PBE+D3(BJ) predicts that Al₄Se₃S (space group #156) has a calculated direct gap E_g,dir of 2.221 eV.
HSE06@PBE predicts that HfZr3O8 (space group I-42m) (at 6 GPa) has a calculated direct gap E_g,dir of 6.150 eV.
r2SCAN+D3(BJ) predicts that Ga₄TeSe₂S (space group #156) has a calculated direct gap E_g,dir of 1.074 eV.
HSE06@PBE gives K₄P₃I₃ (space group #8) a calculated direct gap E_g,dir of 2.701 eV.
HSE06@PBE predicts that cubic perovskite YAlO₃ (at 10 gigapascals) has a calculated direct gap E_g,dir of 5.435 eV.
r2SCAN+D3(BJ) gives InAlAsSb (space group #156) a calculated direct gap E_g,dir of 0.362 eV.
HSE06@PBE gives Pb₂ZrSnO₆ (space group #99) a calculated direct gap E_g,dir of 3.918 eV.
mBJ predicts that Y₃Sc₂In₃N₈ (space group #8) (+2% isotropic strain within the (010) plane) has a calculated direct gap E_g,dir of 2.062 eV.
GW (G₀W₀@PBE) gives anatase (TiO₂) (at 6 gigapascals) a calculated direct gap E_g,dir of 3.999 eV. Experiment gives TiO2 (anatase, I41/amd) at ambient pressure a smallest direct gap of 3.5 eV.
HSE06 gives TiSi₃O₈ (space group #71) a calculated direct gap E_g,dir of 3.587 eV.
HSE06@PBE predicts that fluorite CaF₂ (-0.5% isotropic strain within the (111) plane) has a calculated direct gap E_g,dir of 10.17 eV. When unstrained CaF2 (Fm-3m) is measured, the smallest direct gap is 12.1 eV (far-UV reflectance).
PBE+D2 gives InS (space group #58) a calculated direct gap E_g,dir of 1.711 eV. Experimentally, it has a smallest direct gap of 2.58 eV (orthorhombic, single crystal, 10 K, optical absorption).
PBE0 predicts that GeSi₂N₄ (space group #122) has a calculated direct gap E_g,dir of 5.449 eV.
HSE06 gives LaScTaNbO₈ (space group #3) (in the unit cell of LaLuTaNbO₈) a calculated direct gap E_g,dir of 5.082 eV.
B3LYP gives tetragonal HfO₂ (+1.6% [100] uniaxial strain) a calculated direct gap E_g,dir of 6.618 eV. Experiment gives unstrained HfO2 (phase not stated) a smallest direct gap of 5.9 eV.
GW (G₀W₀@PBE) gives cubic LaAlO₃ (space group #221) (ε_biax = -2.25% in the (001) plane, all other strains zero) a calculated direct gap E_g,dir of 4.679 eV. In experiments on unstrained LaAlO3 (R-3c), the band gap is 5.6 eV (single crystal, optical measurement).
LDA (VWN) gives GeMg₂Se₃ (space group #164) a calculated direct gap E_g,dir of 1.118 eV.
LDA predicts that 6H-SiC (relaxed from P63mc) has a calculated direct gap E_g,dir of 3.084 eV. In the lab, SiC (3C, F-43m) shows a smallest direct gap of 6.0 eV (298 K).
HSE06 predicts that KInH₂O₂ (space group #6) has a calculated direct gap E_g,dir of 0.669 eV.
GW (G₀W₀@PBE) gives cubic perovskite AgTaO₃ a calculated direct gap E_g,dir of 3.663 eV.
PBEsol predicts that InAl2Sb3 (space group P3m1) has a calculated direct gap E_g,dir of 0.653 eV.
r2SCAN gives InGaO₃ (space group #8) (+1.6% [001] uniaxial strain) a calculated direct gap E_g,dir of 1.857 eV. Experiment gives unstrained InGaO3 (β-Ga2O3 type, C2/m) a band gap of 3.3 eV (approximate).
PBEsol predicts that AlGaB₂P₄ (space group #111) has a calculated direct gap E_g,dir of 0.608 eV.
r2SCAN+rVV10 predicts that PbSnBr₄ (space group #166) has a calculated direct gap E_g,dir of 2.495 eV.
PBEsol predicts that B₆P₅As (space group #8) has a calculated direct gap E_g,dir of 1.088 eV.
HSE06@PBE gives InGaSTe (space group #31) (-1.5% [100] uniaxial strain) a calculated direct gap E_g,dir of 1.686 eV.
rev-vdW-DF2 predicts that cubic BaSnO₃ has a calculated direct gap E_g,dir of 1.367 eV. In experiments on it, the smallest direct gap is 3.5 eV (cubic perovskite, approximate).
vdW-DF-C09 gives LiSbOS (space group #160) a calculated direct gap E_g,dir of 1.996 eV.
PBEsol gives Zn₄TeSe₃ (space group #215) a calculated direct gap E_g,dir of 0.989 eV.
HSE06@PBE predicts that a sheet of ZrPtSe2Te2 has a calculated direct gap E_g,dir of 1.048 eV.
GW (G₀W₀@PBE) predicts that LiF₂H (space group #166) (-1% isotropic strain within the (0001) plane) has a calculated direct gap E_g,dir of 12.61 eV.
GFN1-xTB (tight binding) predicts that GeSi₇ (space group #25) (applied [100]–[010] shear of +1.5%) has a calculated direct gap E_g,dir of 0.468 eV.